DFT results

## LaTh3Zn2 (Fmm2)
r2SCAN results
electronic DOS in a window of about ±0.2 eV centered on the Fermi energy: 1.076 states/eV per atom

## bismuth telluride (R-3m, #166), isolated sheet, 2-layer slab
PBE+D3(BJ) results
ionization potential: 5.0 eV
experimental value: Bi2Te3 (R-3m): ionisation energy = 5.3 eV (photoemission threshold)

## PdAu (R-3m), neutral Au vacancy, under +0.8% of biaxial strain in the (0001) plane ({111} on the underlying cubic axes), 32-atom cell, Au-rich
WC results
remark: doubtful: it includes the strain energy of another functional's geometry
formation enthalpy: 1.5 eV

## ordered Mg0.4Zn0.6S (Cm, #8), neutral S vacancy (site 2 of 5), 30 atoms/cell
PBEsol results
mean outward displacement of first-shell atoms from the defect site: -0.251 angstrom
maximum host-atom displacement: 0.266 angstrom

## α-Sr2VO4 (I4/mmm), neutral V vacancy, 35-atom cell
PBEsol results
remark: doubtful: the average over energy may be far from the value at the Fermi level itself, and can even change the other way
electronic DOS in a window of about ±0.4 eV centered on the Fermi energy: 0.018 states/eV per atom

## AsPtSr (P63/mmc, #194)
PET-OMat-S (machine-learned potential) results
formation energy from the elements: -1.0 eV atom⁻¹

## (101) Ni2S2Tl surface (I4/mmm, #139), slab thickness = 10.7 Å
r2SCAN+rVV10 results
remark: doubtful: it includes the strain energy of another functional's geometry
E_surf: 0.6 J/m^2

## hexagonal close-packed nickel
EAM (force field) results
mean atomic volume: 11 Å3/atom
experimental value: Ni (Fm-3m): volume = 10.94 Å³/atom (diffraction)